Calculated properties

| Compound | Space group | System | Method | Remark | Result | measured |
|---|---|---|---|---|---|---|
| ruthenium monoboride (RuB) | No. 194 | (10-10) slab, film thickness 4.9 Å | r2SCAN+SOC | - | work function 5.21 eV | - |
| Mn2SiGe3 | Amm2 | - | HSE12s | not the ground state | net magnetic moment 0.96 μB/atom | - |
| Ru5Rh3Co4 | P3m1 | Cu substituting for Co (next to 6 Co, 3 Rh and 3 Ru), 25% Cu | PBEsol+DMFT | - | largest lasting moment of a d shell in the paramagnet 0.920 μB; largest instantaneous moment of a d shell 1.686 μB | - |
| D022 TaPd3 | No. 139 | Cd_Ta, 1 in every 9 substituted | r2SCAN | - | lattice constant a 3.913 Å; lattice constant c 7.974 Å; mean distance from the doped site to its 12 nearest neighbours 2.839 Å; change in volume per atom 0.552 % | - |
| Al2BP3 | Imm2 | (100) surface, 7.2 Å film | HSE06 | - | mean distance to the nearest neighbour 2.088 Å; distance between the film's outermost nuclei 5.823 Å; shortest distance between two atoms 1.926 Å | - |
| Fr6H2Br3F | No. 8 | - | PBEsol | - | volume 39.8 Å³/atom | - |
| Au2Sn3 | No. 167 | (10-11) slab, film thickness 11.7 Å | HSE06 | - | work function 4.45 eV | - |
| VW3Cr2B4 | No. 5 | neutral v_W (site 1 of 2), 30-atom supercell | r2SCAN+SOC | - | density of states within about 0.4 eV of the Fermi level 0.424 states/eV per atom | - |
| CrRu2 | No. 194 | - | PBEsol+DMFT | - | largest lasting moment of a d shell in the paramagnet 0.271 μB; largest instantaneous moment of a d shell 2.014 μB; mass enhancement of the quasiparticles 1.263 | - |
| Rb2Li2ZrTe4 | C2 | neutral Li vacancy (site 2 of 2), 36-atom cell, from the pure elements | HSE06 | doubtful: it includes the strain energy of another functional's geometry | formation energy 2.95 eV | - |
| zirconium monoxide (ZrO) | No. 12 | - | r2SCAN | - | volume 13.7 Å³/atom | ZrO (Fm-3m): volume 12.33 Å³/atom (diffraction) |
| SnSi5C6 | No. 115 | - | HSE06 | - | calculated widest gap near the Fermi level 1.927 eV; calculated gap between filled and empty levels 1.927 eV | - |
| nickel(II) orthosilicate (Ni2SiO4) | No. 227 | Se_Ni, 1 in every 8 substituted | r2SCAN | - | substitution energy 5.59 eV | - |
| Sc3InAl2N6 | No. 47 | Hg_Al, 1 in every 8 substituted | mBEEF | - | largest spin moment on one atom 0.150 μB | - |
| Y4Hf4Zn7Cd | No. 139 | middle impurity pair | PBEsol | - | density of states within about 0.4 eV of the Fermi level 0.724 states/eV per atom; interaction energy of the pair (negative for attraction) -0.078 eV | - |
| LiLa2AgO2Se2 | No. 115 | - | r2SCAN | - | volume 19.5 Å³/atom | - |